| Compound | Symmetry | System | Method | Remark | Volume [Å³/atom] | experiment |
|---|---|---|---|---|---|---|
| Fe12Mn3Ni | Pm-3m | - | SOGGA | - | 11 | - |
| WNb | I4₁/amd | - | MS2 | - | 17 | - |
| α-Cr₂Zr | - | - | DFT-PBEsol | - | 15 | volume = 15.65 Å³/atom (diffraction) |
| Fe₂La₂SiGe₃ | Cm | - | DFT-PBEsol | - | 18 | - |
| Ca2OPo | P4/nmm | - | PET-MAD-S 1.6 (machine-learned potential) | - | 24 | - |
| Pb2CuWO6 | C2/m | - | DFT-r2SCAN | - | 13 | - |
| Cu₃Co₄Ti | I4/mmm | under 9 GPa pressure | GAM | doubtful | 12 | - |
| FeBa₂H₆ | Fm3̄m | - | DFT-PBEsol | - | 13 | - |
| AgBiTe2 | R-3m | started as R-3m | PET-OMAD-S (machine-learned potential) | - | 28 | AgBiTe2 (P-3m1): volume = 29.89 Å³/atom (diffraction) |
| HfCs₂Br₅I | I4mm | - | DFT-HSE06 | - | 40 | - |
| GaMo₂C | R3m | - | PET-OMAD-S (machine-learned potential) | - | 13 | - |
| TiAu₂F₆ | P3̄1m | - | PET-MAD-S 1.6+D3(BJ) (machine-learned potential) | - | 13 | - |
| PbRbGeO₃F | P6̄m2 | - | DFT-PBEsol | - | 20 | - |
| Ag₃Au₈ | C2/m | - | PET-MAD-S 1.6 (machine-learned potential) | - | 18 | - |
| Ga₂Nb₆C | I4/mmm | - | DFT-r2SCAN | - | 16 | - |
| Ga₂STe₂ | Imm2 | -1.5% biaxial strain parallel to (100) | DFT-HSE06 | - | 29 | - |